monoclinic Nb5W (C2/m) by PET-MAD-S 1.6 (machine-learned potential) -> elastic Debye temperature θD 193.2 K
monoclinic Pd2PtSn4 (C2/m) by DFT (r2SCAN) -> density 10.14 g/cm3, average nearest-neighbor distance 2.706 angstrom, lattice parameter along the a axis 12.76 angstrom, unit-cell edge length b 4.213 angstrom, unit-cell parameter c 5.538 angstrom, β angle of the conventional unit cell 103.7 °
tetragonal Mg2ZnN2 (I4/mmm), at 8 gigapascals by DFT-PBEsol (remark: without LO-TO splitting) -> maximum zone-center phonon frequency (no LO-TO splitting) 755 1/cm
hexagonal FeGe (P6/mmm), -2.4% uniaxial strain along [1-100] by hybrid DFT (HSE06) (remark: without LO-TO splitting) -> maximum zone-center phonon frequency (no LO-TO splitting) 327 1/cm [lab value: unstrained FeGe (cubic B20, P213): highest zone-centre phonon 290 cm⁻¹ (single crystal, far-infrared reflectivity)]
Si2CSn (Fmm2) by DFT (LDA) (remark: doubtful: it includes the strain energy of another functional's geometry) -> ΔEf 0.41 eV atom⁻¹
cubic SrYAl4 (F-43m), biaxial ε∥ = +0.5%, (110) plane by DFT (LDA) -> average volume per atom 20.6 Å3/atom
MgCdZnO3 (P-3m1), -3% uniaxial strain along [0001] by r2SCAN-L -> energy relative to the unstrained structure 7.164 meV per atom, uniaxial stress (tension positive) -6.677 GPa
In8SnPb (C2/m), -1.6% biaxial strain in the (010) plane by DFT-PBEsol (remark: doubtful: the k-mesh, or the interpolation on it, may be too coarse) -> energy relative to the unstrained structure 2.310 meV per atom
rhombohedral KTlPb2Br6 (R3) by r2SCAN+rVV10 -> reciprocal of the direction-averaged inverse hole effective mass 0.448 m0
triclinic KCdSbBrCl5 (P1) by DFT-PBEsol -> computed Eg 3.28 eV
Sc6Se3Te2O (C2/m) by TM -> average DOS within approximately ±0.4 eV of the Fermi level 0.555 states/eV per atom
orthorhombic Al5NP4 (Imm2) by B3LYP -> computed lowest direct bandgap 1.924 eV